Fr2NbSeI5 (I4mm, No. 107) by HSE => calculated smallest valence-to-conduction band gap at the same k-point 1.604 eV, harmonic average of the effective mass of holes over crystal directions 1.010 m_e
TiTa4Mo (C2/m, No. 12), +0.75% uniaxial strain along [100] by GGA-PBEsol => mean atomic volume 17.0 Å^3/atom
RbCsPb2As2 (C2/m, No. 12) by GGA-PBEsol (remark: doubtful: it relaxed to a cell whose proportions differ from the given one's by over 8%; without LO-TO splitting) => highest phonon wavenumber at q = 0 (without LO–TO splitting) 174 1/cm
Mo2InGaO6 (Pm, No. 6) by GGA-PBEsol => cell parameter a 5.327 angstrom, lattice constant b 3.180 angstrom, lattice constant c 7.713 angstrom, crystallographic density D_x 6.070 g/cc, mean nearest-neighbour (NN) spacing 1.975 angstrom, lattice parameter β (conventional cell) 98.35 degrees
Mg2NbZn3 (P4/mmm, No. 123) by GGA-PBEsol => formation enthalpy -0.04 eV/atom
Ru2Al3 (P-3m1) by HSE (remark: without LO-TO splitting) => highest phonon wavenumber at q = 0 (without LO–TO splitting) 368 1/cm
MgCdZn3O5 (R3m) by MACE-MPA-0+D3(BJ) (machine-learned potential) => mean atomic volume 12.9 Å^3/atom
LiYCl4 (C2/m, No. 12), +2% uniaxial strain along [010], other dimensions held by DD-r²SCANH+SOC => calculated smallest valence-to-conduction band gap at the same k-point 7.371 eV
AgInGa4S4Se4 (P-42m, No. 111) by PET-OMat-S (machine-learned potential) => compression modulus 33 GPa
CaHgO2 (R-3m, No. 166), +4.5% uniaxial strain along [11-20] by PET-OMAD-S (machine-learned potential) => strain energy 7.623 meV per atom, σ_uniaxial (tensile > 0) 3.062 GPa
CsKBrI (R3m, No. 160) by PET-OMat-S (machine-learned potential) => minimum optical phonon frequency ω_min at the Γ point (imaginary modes negative) 48.01 1/cm
K2WO4 (I-42m, No. 121) by MACE-MPA-0 (machine-learned potential) => mean atomic volume 26.6 Å^3/atom; vs measured: K2WO4 (C2/m): volume = 18.36 Å³/atom (diffraction)
ZnRhF6 (R-3), +2.4% biaxial strain in the (0001) plane, other dimensions held by r²SCAN+rVV10 => net magnetization 0.12 μB/atom
In2NAs (R3m, No. 160) by HSE03 => electronic density of states near the Fermi level (within about 0.2 eV) 0.145 states/eV per atom
SrAgO2 (P4/mmm, No. 123), +1.6% uniaxial strain along [001] by GGA-PBEsol => minimum optical phonon frequency ω_min at the Γ point (imaginary modes negative) 91.05 1/cm
K2AgSbO4 (I-4, No. 82), +1% biaxial strain in the (001) plane by r²SCAN => strain perpendicular to the (001) plane -1.248 %
AgAuSn8 (C222, No. 21), -1% biaxial strain in the (100) plane by GGA-PBEsol => electronic density of states near the Fermi level (within about 0.2 eV) 0.464 states/eV per atom, average of the two in-plane principal stresses (tension taken as positive) -0.773 GPa
Ga3AlN2P2 (Cm, No. 8), -0.75% uniaxial strain along [010] by PET-OMat-S+D3(BJ) (machine-learned potential) => mean atomic volume 15.2 Å^3/atom
Sc2GaCu3O6 (C2/m, No. 12) by PBEsol0 => calculated energy band gap 4.18 eV
AgNi7 (P4/mmm, No. 123) by PBEsol+DMFT => maximum long-time d-shell magnetic moment in the paramagnetic phase 0.375 μB, largest instantaneous d-electron local moment 1.044 μB, quasiparticle mass enhancement 1/Z 2.409
KLuTe2 (R-3m, No. 166) by SevenNet-l3i5 (machine-learned potential) => minimum optical phonon frequency ω_min at the Γ point (imaginary modes negative) 73.07 1/cm
ZrS3 (P21/m, No. 11), -1.5% uniaxial strain along [010] by rVV10 => mean atomic volume 21.2 Å^3/atom
LaLuAg2Cu2Zn6 (Imm2), +1.6% biaxial strain in the (010) plane by HSEsol => mean atomic volume 17.5 Å^3/atom
Sc4Fe3RuIn4 (Imm2, No. 44) by GGA-PBEsol => formation enthalpy -0.21 eV/atom
Pd5InAs (P4/mmm, No. 123) by rVV10 => electronic density of states near the Fermi level (within about 0.2 eV) 0.196 states/eV per atom
KNaSn2Bi2 (P4mm) by r²SCAN+SOC => electronic density of states near the Fermi level (within about 0.2 eV) 0.428 states/eV per atom
Sr3Sb2O8 (R-3m) by r²SCAN => m_e* 0.41 m_e
BaPb2F6 (Immm, No. 71) by HSE06+BSE => binding energy E_bind of the lowest momentum-direct exciton 1.075 eV, energy of the first bright exciton 5.196 eV, refractive index at λ = 589 nm from the Bethe–Salpeter equation 1.878
LaCu2BiO2Se2 (P4mm, No. 99) by r²SCAN => m_e* 0.19 m_e
SiGe (R-3m, No. 166), +3% biaxial strain in the (11-20) plane, other dimensions held by HSE => calculated smallest valence-to-conduction band gap at the same k-point 1.147 eV
BaNi2Si (R-3m) by r²SCAN => electron-phonon resistivity at 300 K 17.9 micro-ohm cm
MgCo2P2 (I4/mmm, No. 139) by PBEsol+DMFT => maximum long-time d-shell magnetic moment in the paramagnetic phase 0.161 μB, largest instantaneous d-electron local moment 1.338 μB, quasiparticle mass enhancement 1/Z 1.314